Calculated properties

* tetragonal perovskite lead(II) titanate, uniaxial strain ∥ [110]: +3%, transverse dimensions constant: GLLB-SC reciprocal of the direction-averaged inverse hole effective mass 0.763 m_e
* tantalum vanadium nitride TaVN2 [P-6, No. 174]: SevenNet-0 (machine-learned potential) single-crystal elastic constant C44 54.32 GPa
* Ga7PAs6 [R3m], -3.6% biaxial strain in the (0001) plane, other dimensions held: PBE+D3(BJ) calculated bandgap 0.84 eV
* lithium bromide [P6_3/mmc, No. 194], (10-10) in-plane biaxial strain of -3%, no out-of-plane cell relaxation: PBE0 calculated min. direct gap 7.019 eV; vs observed: unstrained LiBr (Fm-3m): band gap 7.6 eV
* magnesium copper oxide MgCuO2 [P-6m2, No. 187]: DFT (PBE) lowest zone-centre optic mode frequency (negative when imaginary) 213.9 cm⁻¹
* Ga3BAs4 [P-43m, No. 215]: MACE-MPA-0 (machine-learned potential) incompressibility 72 GPa
* Ni2NBr [P-6m2, No. 187]: hybrid DFT (HSE06) magnetization M 1.00 μB per atom
* barium metasilicate [Amm2, No. 38], -1% biaxial strain parallel to (001): PBE0@PBE calculated min. direct gap 6.141 eV
* hafnium zirconium titanium sulfide HfZrTi2S8 [P3m1, No. 156], +4.5% biaxial strain parallel to (0001): HSEsol calculated min. direct gap 0.764 eV
* Zr2N2O [I4/mmm, No. 139]: DFT (r2SCAN) (remark: doubtful) electron effective mass 0.37 m_e
* gallium aluminum antimonide GaAl4Sb5 [R3m, No. 160], +0.75% biaxial strain parallel to (0001): PET-OMAD-S (machine-learned potential) strain energy per atom 1.128 meV per atom, average in-plane stress (tensile positive) 0.817 GPa
* V6Ru16AsP6 [Fm-3m]: DFT (PBE) a 11.65 Å